First-principles data

compound, symmetry, functional, remark, volume [Å³ per atom], measured
Ag2In2GeO6, C2/m, SevenNet-0 (machine-learned potential), -, 15.5, -
InGa2P2Sb, Cm, MACE-MPA-0 (machine-learned potential), -, 25.5, -
LaAu2, Imma, PET-OMAD-S (machine-learned potential), doubtful: it relaxed to a cell whose proportions differ from the given one's by over 8%, 22.8, -
InGa6P3NSb3, Cm, DFT (r2SCAN), -, 22.7, -
K2SrZn2S4, C2/m, r2SCAN+D3(BJ)-ATM, -, 24.9, -
Zr3Sn, Pmmn, DFT-PBEsol, -, 21.7, Zr3Sn (Pm-3n): volume 22.31 Å³/atom (diffraction)
ordered Ba0.5Ca0.5Zn2O3, C2/m, DFT-PBEsol, -, 12.4, -
Ca3SnPb2Hg3O6Cl6, Cm, DFT (r2SCAN), -, 20.7, -
SbNS, P2_1/c, rev-vdW-DF2, -, 29.6, -
Ti2IrSi2, C2/m, PET-OMAD-S (machine-learned potential), -, 14.7, -
Y3Cu2, Cmmm, DFT-PBEsol, -, 23.1, -
CuSbSe, Pnma, DFT-PBEsol, -, 24.2, -
Sr2CoTcO6, I4/m, MACE-MPA-0 (machine-learned potential), not the ground state, 12.7, -
Zr6Ga2Al, P-62m, PET-OMAD-S (machine-learned potential), -, 20.3, -
FeCo5, Cmmm, DFT-PBEsol, -, 10.6, -
ZrZn2Sb, I-4m2, DFT-PBEsol, -, 18.0, -